Compound, Space group, System, Functional, Remark, Result, experiment
HfWO4, Cmmm, -3% uniaxial strain along [001], DFT-PBE, -, calculated band gap 0.00 eV, -
ordered AlP0.5As0.5, Pmn2_1, -, PBE0, -, calculated band gap 2.79 eV, -
WReS3Te, P3m1, on the lattice of VReS3Te, PBE+D3(BJ), -, ⟨dNN⟩ 2.452 angstrom; mean distance between the tungsten site and the 3 closest atoms 2.416 angstrom, -
RbKNb2O6, P4/mmm, -0.8% uniaxial strain along [001], B3LYP, -, calculated smallest direct gap 3.193 eV, -
TaWMoAs3, Amm2, -, PET-MAD-S 1.6 (machine-learned potential), -, Hill-averaged shear modulus GH 109.0 GPa; Young's modulus (Voigt–Reuss–Hill average) 271.8 GPa; νH 0.247; aggregate compressional wave velocity VP 5.322 km/s; polycrystalline shear wave velocity 3.086 km/s; elastic Debye temperature θD 399.9 K, -
GaInO3, P6_3/mmc, on the lattice of ScInO3, DFT-r2SCAN, -, hole effective mass mh* harmonically averaged over directions 1.596 m₀, -
Pb2MoWO8, I-4, -3% uniaxial strain along [110], HSE06@PBE, -, calculated band gap 3.92 eV, -
rutile manganese(II) fluoride, -, -, DFT-PBEsol, -, calculated smallest direct gap 1.977 eV, band gap 9.0 eV (rutile)
delta-tungsten mononitride, P-6m2, -, DFT-PBEsol, -, unit-cell parameter a 2.847 angstrom; lattice parameter c 2.878 angstrom; density 16.26 g/cm³; ⟨dNN⟩ 2.185 angstrom, "a = 2.893, c = 2.826 Å (delta, hexagonal), density 15940 kg/m³ (hexagonal)"
NaZnHCl2, Pmmm, -, DFT-PBE, -, unit-cell parameter a 3.451 angstrom; lattice constant b 3.591 angstrom; lattice parameter c 7.108 angstrom; density 3.021 g/cm³; ⟨dNN⟩ 2.331 angstrom; shortest Zn–X distance (X in the first shell) 1.726 angstrom, -
Sr2H2ClBr, P4mm, +6.75% shear strain between [110] and [001], DFT-HSE06, -, calculated band gap 4.95 eV, -
LiIr, P-6m2, -, PET-OMAD-S (machine-learned potential), -, cell volume per atom 13.1 Å3/atom, volume 13.36 Å³/atom (diffraction)
ordered Mg0.2Zn0.8O, R-3m, -, SevenNet-l3i5 (machine-learned potential), -, cell volume per atom 10.1 Å3/atom, -
InScO3, R3c, -, MACE-MPA-0+D3(BJ) (machine-learned potential), -, cell volume per atom 12.4 Å3/atom, -
CdI2-type tin diselenide, -, -1.5% biaxial strain in the (0001) plane, PBE+D3(BJ), -, cell volume per atom 25.2 Å3/atom, unstrained SnSe2 (P-3m1): volume 25.74 Å³/atom (diffraction)
W, Im-3m, -, DFT-PBEsol, -, cell volume per atom 15.7 Å3/atom, volume 15.85 Å³/atom (diffraction)
silver niobate, C2/m, -, DFT-PBEsol, without LO-TO splitting, highest-frequency Γ mode without LO–TO splitting 732 1/cm, -
Nb2WMoO8, C2/m, -, DFT-PBEsol, -, magnetic moment per atom 0.04 μB/atom, -
Ni2Pd, P-6m2, -, SevenNet-l3i5 (machine-learned potential), -, cell volume per atom 12.5 Å3/atom, -
β-quartz silica, -, +1% biaxial strain in the (0001) plane, WC, -, calculated smallest direct gap 6.075 eV, "unstrained SiO2 (P42/mnm): optical gap 8.75 eV (single crystal, 290 K, optical absorption threshold)"
Ti2CS2, I4/mmm, +1.12% shear strain between [110] and [001], DFT (LDA), -, mean density of states in a window of roughly ±0.2 eV centred on EF 0.329 states/eV per atom, -
27R-silicon carbide, -, +1.6% uniaxial strain along [11-20], GFN1-xTB (tight binding), -, hole effective mass mh* harmonically averaged over directions 0.861 m₀, "unstrained SiC (4H, P63mc): hole mass 1 m_e (300 K)"
Zr8Mo4CN3, P-3m1, at 16 GPa, DFT-PBEsol, -, cell volume per atom 14.4 Å3/atom, -
diamond cubic tin, -, -, optB86b-vdW, -, bulk modulus 39 GPa, bulk modulus 42.5 GPa (semiconducting form)
Cs4BaBr6, R-3c, +2.4% uniaxial strain along [11-20], DFT-PBE, doubtful, hole effective mass mh* harmonically averaged over directions 2.201 m₀, -
In2GaBTe6, P-6m2, -, r²SCAN+rVV10, doubtful: it includes the strain energy of another functional's geometry, E_f 0.13 eV atom⁻¹, -
PbSbS2Br, C2/m, -1% uniaxial strain along [100], WC, -, calculated band gap 1.02 eV, -
HfZrSe2Te2, P-3m1, +3% biaxial strain in the (0001) plane, rev-vdW-DF2, -, cell volume per atom 28.7 Å3/atom, -
TiNiTe4, P2/m, -, DFT-HSE06, -, calculated band gap 0.00 eV, -
Au3Cu3Sn2, P-6m2, +2% biaxial strain in the (0001) plane, DFT-PBE, doubtful, energy relative to the unstrained structure 2.372 meV atom⁻¹, -
NiAs-type chromium monotelluride, -, -, HSEsol, -, magnetic moment per atom 1.99 μB/atom, "saturation moment per atom 1.2 μB (hexagonal pyrrhotite structure, 0 K)"
9R Li, R-3m, -, MEAM (force field), -, Hill-averaged shear modulus GH 5.41 GPa; Young's modulus (Voigt–Reuss–Hill average) 14.32 GPa; elastic modulus C11 21.15 GPa; elastic modulus C12 11.51 GPa; elastic modulus C13 6.39 GPa; elastic modulus C33 30.96 GPa, "Li (bcc, Im-3m): shear modulus 4.3 GPa, Young's modulus 11.7 GPa"